3R-MoSSe [No. 160], (0001) in-plane biaxial strain of -2% | rVV10 | computed band gap: 0.7 eV [experiment: MoSSe (Janus 1H monolayer, P3m1): optical gap 1.75 eV (monolayer, 77 K, photoluminescence)]